First-principles data

PBEsol predicts that NiPtTi2Si2 in Pmn21 (+0.75% biaxial strain in the (010) plane) has a lattice constant a of 3.728 Å, a lattice constant b of 6.156 Å, a lattice constant c of 7.228 Å, a density of 8.123 g/cm³, a mean distance to the nearest neighbour of 2.433 Å and a shortest distance from Ni to its first shell of neighbours of 2.352 Å.
LAK predicts that TaZr2TiSi4 in Pmm2 has a density of states within about 0.2 eV of the Fermi level of 0.488 states/eV per atom.
PBEsol predicts that silver tetraiodomercurate(II) in I-4 (+2.4% biaxial strain in the (001) plane, other dimensions held) has a calculated band gap of 1.1 eV. Experiment gives Ag2HgI4 (I-4) a band gap of 2.45 eV (nanostructure, diffuse reflectance).
HSE06 gives CdIn2Se2Te2 in C2 (+3% uniaxial strain along [100], other dimensions held) a calculated band gap of 1.3 eV.
PBE gives Ga3AlO6 in R3 a hole mass (harmonic mean over directions) of 1.520 m_e.
PW91 gives AlLu2Mg in Fm-3m a calculated band gap of 0.0 eV.
PBEsol gives NbLaPb2O6 in Pmm2 (-2% uniaxial strain along [001]) a volume of 17 Å³ per atom.
PW91 predicts that SnHf2SiO8 in Pm (remark: doubtful: it includes the strain energy of another functional's geometry) has an energy of formation of -2.7 eV per atom.